DFT-r2SCAN predicts that InAl$_3$N$_2$P$_2$ in Cm, No. 8 (cell parameters taken from InAl$_3$N$_2$As$_2$) (remark: without LO-TO splitting) has a highest Γ-point phonon frequency of 507 1/cm.

DFT-r2SCAN predicts that NbCo2B4 in Immm has an electron-phonon resistivity at 300 K of 7.9 micro-ohm cm.

HISS gives ZnHg$_4$Se$_4$Te in I$\bar{4}$m2, No. 119 a volume of 28.6 Å3/atom.

In experiments on KAsF6 (R-3), the volume is 14.17 Å³/atom (291 K, diffraction). DFT-PBEsol predicts that potassium hexafluoroarsenate (KAsF$_6$) in R$\bar{3}$, No. 148 has a volume of 14.6 Å3/atom.